Simulation summary

When rhombohedral Cu3TiTe2 (R-3m) is calculated with HSE06+D3, the cell volume per atom is 17.7 Å3/atom.

We ran DFT (PBE) on hexagonal GdGa2 (P6_3/mmc) and found that its site magnetic moment (max.) is 7.04 Bohr magnetons, its magnetisation μ0M is 0.00 T, its absolute value of the spin polarization at EF is 0.0 % and its E(lowest non-FM order) − E(FM) is -5 meV per magnetic atom.

We ran DFT (r2SCAN) on monoclinic KFeS2 (C2/c) and found that its mass density is 2.64 g/cm³, its formation energy with respect to competing phases is -62 meV per atom and its atomization energy per atom is 3.90 eV per atom. As measured, it has a density of 2.563 g/cm³.

We ran DFT (r2SCAN) on tetragonal K2Np3O10 (I4/mmm) and found that its cell volume per atom is 14.8 Å3/atom.

When rhombohedral RaPbF6 (R-3m) is calculated with DFT (r2SCAN), the E_f is -2.94 eV per atom.

When triclinic Ca2TiReO6 (P-1) is calculated with DFT (r2SCAN), the cell volume per atom is 12.3 Å3/atom.

We ran hybrid DFT (HSE06) on monoclinic Na2SnS3 (C2/m) and found that its calculated direct band gap is 2.71 eV.

When orthorhombic NaIO2F2 (Cmcm) is calculated with DFT (PBE), the cell volume per atom is 16.7 Å3/atom. In the lab, it shows a volume of 15.43 Å³/atom (293 K, diffraction).

When RbLiFe2O4 (Pma2) is calculated with r2SCAN+U, the cell volume per atom is 15.1 Å3/atom.

We ran r2SCAN+rVV10 on ThRuSe3 (Pnma) and found that its mass density is 8.81 g/cm³, its formation energy with respect to competing phases is 107 meV per atom and its atomization energy per atom is 5.51 eV per atom.

We ran DFT (r2SCAN) on orthorhombic ZnMn2O3 (Cmc2_1) and found that its E_f is -1.80 eV per atom.

When orthorhombic HgO (Pbcm) is calculated with r2SCAN+rVV10, the E_f is -0.37 eV per atom. Experimentally, HgO (Pnma) has a formation enthalpy of -90.8 kJ/mol (298 K).

When rhombohedral C3H3N3 (R-3c) is calculated with r2SCAN+rVV10, the mass density is 1.52 g/cm³ and the atomization energy per atom is 4.87 eV per atom.

When Hf2Co3NiSi4 (P-4m2) is calculated with DFT (r2SCAN), the mass density is 8.87 g/cm³, the formation energy with respect to competing phases is 8 meV per atom, the atomization energy per atom is 5.73 eV per atom and the total DOS at the Fermi energy is 0.37 per eV per atom.

When rock-salt LaAs (Fm-3m) is calculated with the RPA on formation and cohesion (on PBE's orbitals), the random-phase-approximation (RPA) formation energy is -1.66 eV per atom. When it is measured, the formation enthalpy is -73 kcal/mol (NaCl structure).

We ran DFT (r2SCAN) on orthorhombic Sm2SnS5 (Pbam) (without spin polarization) and found that its E_f is -1.69 eV per atom.

When tetragonal Sr2NiSiO5 (P4/mmm) is calculated with DFT (r2SCAN), the bulk modulus K is 180 GPa.

When orthorhombic BiNi3O6 (Cmcm) is calculated with r2SCAN+rVV10, the cell volume per atom is 11.9 Å3/atom.

We ran DFT (r2SCAN) on monoclinic NaFeS2 (P2_1/c) and found that its site magnetic moment (max.) is 3.33 Bohr magnetons, its magnetisation μ0M is 0.00 T and its E(lowest non-FM order) − E(FM) is -533 meV per magnetic atom.

We ran DFT (PBE) on CsCl-type LaIn and found that its cell volume per atom is 31.1 Å3/atom.

When YMn2O5(OH) (P21) is calculated with r2SCAN+rVV10, the net spin moment is 0.00 μ_B/atom.

When tetragonal BaMg3In (I4mm) is calculated with DFT (r2SCAN), the net spin moment is 0.00 μ_B/atom.

When 3R-AgScO2 is calculated with r2SCAN+rVV10, the bulk modulus K is 141 GPa.

We ran DFT (r2SCAN) on monoclinic Li9BN4 (C2/c) and found that its calculated E_gap is 2.27 eV.